Computed values

Crystal	Symmetry	Case	Theory	V/N [Å^3/atom]	expt.
AlSe	Fm-3m	-	HSE06+D3(BJ)	18.9	-
MgHfN2	#166	-	r2SCAN	11.1	-
CuC2N3	#63	-2% biaxial strain in the (001) plane	HSE06+D3	14.0	-
VZr2S6	#162	-	r²SCAN+D3(BJ)	21.0	-
ZnIn2GeN4	#121	-	r2SCAN	13.4	-
TlZnInCl6	P312	-	HSE06	29.6	-
Ge5SSeTe3	#8	+1% biaxial strain in the (001) plane	HISS+SOC	26.2	-
Zn4Cu2Ga	I4/mmm	-	r2SCAN	14.5	-
CdSiO3	#72	-	MACE-MPA-0 (machine-learned potential)	14.5	CdSiO3 (P21/c): volume = 12.62 Å³/atom (293 K, diffraction)
α-BaZrP2O8	#12	-	MACE-MPA-0 (machine-learned potential)	15.8	-
Pb2GeSe2Te	#156	-	PBEsol	27.7	-
SnPb6Si	#156	-	PBEsol	37.3	-